Formula; Space group; System; Method; Result; experiment
Cu3NaSe2; P4/nmm, #129; -; HSE06; ΔEf -0.48 eV per atom; -
Eu2NF2; P-3m1; -; r2SCAN+U; "energy of the trivalent state relative to the divalent state -0.01 eV per ion; volume contraction on going from the divalent to the trivalent state 12.4 %"; -
InNaO6Te2; Pbca, #61; -; r2SCAN+rVV10; B0 58 GPa; -
Bi2O2Se; I4/mmm, #139; -; DD-r2SCANH with spin-orbit coupling; calculated energy band gap 1.00 eV; -
Ag2O3P; P-31m, #162; -; HSE06; calculated direct band gap 3.54 eV; -
Al2Te4Zn; I-42m, #121; -; HSE06; calculated direct band gap 1.84 eV; -
Al3Dy2Si2; C2/m, #12; -; r2SCAN; "theoretical density 5.81 g/cm³; decomposition energy (negative if stable) -6 meV/atom; electronic density of states at the Fermi level N(EF) 0.29 per eV per atom"; -
Fe2O5P; C2/c, #15; transition: Néel; PBE+U linear response, Monte Carlo; Néel point calculated by the linear-response method 306 K; Fe2O5P (Pnma): Néel temperature 250 K
Ag3SO4; Fm-3m; -; r2SCAN+D4, quasi-harmonic to first order; "average linear CTE at 300 K (r2SCAN) 18.4 ppm/°C; average Grüneisen parameter at 300 K (r2SCAN) 1.82"; -
Ge2PtTb2; C2/m, #12; -; PBE; "theoretical density 10.27 g/cm³; decomposition energy (negative if stable) 18 meV/atom; electronic density of states at the Fermi level N(EF) 0.72 per eV per atom"; -
NbMn6Ga2Ge4; P6/mmm; -; r2SCAN; "theoretical density 7.74 g/cm³; decomposition energy (negative if stable) 73 meV/atom; cohesive energy 3.79 eV per atom; electronic density of states at the Fermi level N(EF) 0.40 per eV per atom"; -
BaGaRuO5; C2/c; -; r2SCAN; "maximum magnetic moment on an individual atom 1.38 μB; net magnetization 0.00 T; magnetic energy difference ΔE = E_other − EFM (lowest-energy other order) -139.7 meV per magnetic atom"; -